Computed values

LDA run on Sb2AsPO8, sheet finished: theoretical Eg (direct) = 3.723 eV
PBE run on Au2CuSn (P3m1, No. 156), at 8 gigapascals finished: density of states within about 0.4 eV of the Fermi energy = 0.341 states/eV per atom
r²SCAN+SOC run on L12 LaPb3 (Pm-3m), +1% biaxial strain in the (001) plane finished: average volume per atom = 30.4 Å³/atom; vs measured: unstrained LaPb3 (Pm-3m): volume = 30.16 Å³/atom (diffraction)
LDA (VWN) run on ZrWMo (Imma), +0.5% biaxial strain in the (001) plane finished: density of states within about 0.2 eV of the Fermi energy = 0.511 states/eV per atom